DFT results

Task: estimate the DFT (PBE) result for α-quartz SiO2 (space group P3221).
Answer: volume per atom 13 Å^3/atom
When it is measured, the volume is 12.56 Å³/atom (diffraction).

Q: What does DFT (PBEsol) give for C54-TiSi2 (+2% uniaxial strain along [001])?
A: The density of states within about 0.2 eV of the Fermi energy is 0.380 states/eV per atom, the strain energy is 6.532 meV per atom and the uniaxial stress (tension positive) is 7.681 GPa.

Task: estimate the RPBE result for an isolated sheet of SnSeS (+0.75% biaxial strain in its plane).
Answer: strain energy 1.019 meV per atom and mean in-plane stress (σ_xx + σ_yy)/2 (negative in compression) 0.546 N/m

Task: estimate the PW91 result for CsCl-type NaF.
Answer: volume per atom 12 Å^3/atom
As measured, NaF (Fm-3m) has a volume of 12.49 Å³/atom (341 K, diffraction).